DFT results

Fe5RhPd2 in I4/mmm / MACE-MPA-0 (machine-learned potential) / Hill-averaged shear modulus G_H: 52.80 GPa / VRH-averaged elastic modulus E: 143.4 GPa / c11: 258.8 GPa / c12: 80.69 GPa / c13: 163.0 GPa / c33: 191.8 GPa
Ta₅Ni in Cmmm / r²SCAN / mass density: 15.85 g/cm3 / mean nearest-neighbour (NN) spacing: 2.728 angstrom / cell length a: 3.321 angstrom / lattice parameter b: 13.32 angstrom / unit cell dimension c: 4.565 angstrom / shortest Ni nearest-neighbor distance: 2.697 angstrom
C24H18N6 in P-1, at 1 GPa / HSE06+D3 / calculated smallest valence-to-conduction band gap at the same k-point: 0.613 eV
Cd₄MgO₅ in R3m, at p = 8 GPa / PBEsol / calculated bandgap: 0.00 eV
BaV₃O₈ in C2/m / LDA (remark: doubtful: it includes the strain energy of another functional's geometry) / enthalpy of formation: -2.92 eV atom⁻¹
Li2CaZrAs4 in P4mm, +0.75% biaxial strain in the (110) plane / r²SCAN / ε_⊥ (normal to the (110) plane): -0.466 %
C₈H₆Br₄ in P1̄, at p = 2 GPa / PET-OMAD-S+D3(BJ) (machine-learned potential) / volume: 12.2 Å³ per atom; vs experiment: C8H6Br4 (P-1) at ambient pressure: volume 14.70 Å³/atom (100 K, diffraction)
ZrGe in P6₃/mmc / WC / calculated bandgap: 0.00 eV; vs experiment: ZrGe (Pnma): band gap 0 eV (metallic, no gap)
ZrPdAuIn in F4̄3m, +2% equibiaxial strain in (111) / PBEsol / volume: 18.6 Å³ per atom
CaAu₂Si₂ in I4/mmm / revTPSS / density of states N(E) averaged over approximately E_F ± 0.2 eV: 0.275 states/eV per atom
BaSrRh₂O₆ in P3m1, +2.4% equibiaxial strain in (0001) / r²SCAN-L / volume: 14.7 Å³ per atom
Pt₂SSeTe₂ in R3m / rVV10 / calculated bandgap: 0.00 eV